Computed values

| Compound | Symmetry | Method | Result | experiment |
|---|---|---|---|---|
| Cu3(TeO3)2Br2 | #12 | r²SCAN+rVV10 | in-plane electron effective mass 1.3 m_e; electron effective mass mn* (density of states) 2.0 m_e; effective conduction band density of states (300 K) 7.3e+19 cm^-3; energy of the next same-spin conduction band above the lowest conduction band 0.07 eV; effective mass of a hole (m*h) 2.3 m_e; in-plane effective mass of holes 1.7 m_e | - |
| SiTe | Cmc21 | r²SCAN+rVV10 | in-plane electron effective mass 0.23 m_e; electron effective mass mn* (density of states) 0.53 m_e; effective conduction band density of states (300 K) 9.8e+18 cm^-3; energy separation to the next conduction band 0.92 eV; effective mass of a hole (m*h) 0.66 m_e; in-plane effective mass of holes 0.54 m_e | - |
| InAlS3 | #36 | r²SCAN+rVV10 | in-plane electron effective mass 0.39 m_e; electron effective mass mn* (density of states) 0.38 m_e; effective conduction band density of states (300 K) 5.9e+18 cm^-3; energy separation to the next conduction band 0.81 eV; effective mass of a hole (m*h) 1.3 m_e; in-plane effective mass of holes 1.9 m_e | - |
| CaOBr2 | #8 | r2SCAN meta-GGA | in-plane electron effective mass 1.6 m_e; electron effective mass mn* (density of states) 1.5 m_e; effective conduction band density of states (300 K) 4.6e+19 cm^-3; energy separation to the next conduction band 3.19 eV; effective mass of a hole (m*h) 1.4 m_e; in-plane effective mass of holes 1.3 m_e | - |
| InNF | #12 | r²SCAN+rVV10 | in-plane electron effective mass 0.42 m_e; electron effective mass mn* (density of states) 1.5 m_e; effective conduction band density of states (300 K) 4.6e+19 cm^-3; energy separation to the next conduction band 0.03 eV; effective mass of a hole (m*h) 1.2 m_e; in-plane effective mass of holes 0.80 m_e | - |
| PuSnCl5 | P21/m | r²SCAN+rVV10 | in-plane electron effective mass 8.8 m_e; electron effective mass mn* (density of states) 9.2 m_e; effective conduction band density of states (300 K) 7e+20 cm^-3; energy of the next same-spin conduction band above the lowest conduction band 0.00 eV; energy offset to the CBM of the other spin channel 1.24 eV; effective mass of a hole (m*h) 40 m_e | - |
| GeS | #63 | r²SCAN+rVV10 | in-plane electron effective mass 1.4 m_e; electron effective mass mn* (density of states) 0.66 m_e; effective conduction band density of states (300 K) 1.3e+19 cm^-3; energy separation to the next conduction band 2.46 eV; effective mass of a hole (m*h) 0.15 m_e; in-plane effective mass of holes 0.11 m_e | GeS (orthorhombic layered, Pnma): hole mass 1.59 m_e (along b, 77 K, ARPES) |
| SnH5C2PO3 | #9 | r²SCAN+rVV10 | in-plane electron effective mass 0.91 m_e; electron effective mass mn* (density of states) 2.5 m_e; effective conduction band density of states (300 K) 1e+20 cm^-3; energy separation to the next conduction band 0.71 eV; effective mass of a hole (m*h) 4.6 m_e; in-plane effective mass of holes 3.4 m_e | - |
| Cr2Se2ICl | #25 | r²SCAN+rVV10 | in-plane electron effective mass 0.41 m_e; electron effective mass mn* (density of states) 2.4 m_e; effective conduction band density of states (300 K) 9.4e+19 cm^-3; energy of the next same-spin conduction band above the lowest conduction band 0.02 eV; energy offset to the CBM of the other spin channel 1.42 eV; effective mass of a hole (m*h) 0.47 m_e | - |
| UCl2F2 | #12 | r²SCAN+rVV10 | in-plane electron effective mass 19 m_e; electron effective mass mn* (density of states) 17 m_e; effective conduction band density of states (300 K) 1.8e+21 cm^-3; energy of the next same-spin conduction band above the lowest conduction band 0.01 eV; energy offset to the CBM of the other spin channel 0.61 eV; effective mass of a hole (m*h) 21 m_e | - |
| YICl | C2/m | r²SCAN+rVV10 | in-plane electron effective mass 0.94 m_e; electron effective mass mn* (density of states) 2.4 m_e; effective conduction band density of states (300 K) 9.6e+19 cm^-3; energy of the next same-spin conduction band above the lowest conduction band 0.34 eV; effective mass of a hole (m*h) 2.8 m_e; in-plane effective mass of holes 2.3 m_e | - |
| InF4 | #12 | r²SCAN+rVV10 | in-plane electron effective mass 4.2 m_e; electron effective mass mn* (density of states) 6.3 m_e; effective conduction band density of states (300 K) 4e+20 cm^-3; energy separation to the next conduction band 0.36 eV; valence-band density-of-states effective mass 42 m_e; effective density of states in the valence band at 300 K 6.9e+21 cm^-3 | - |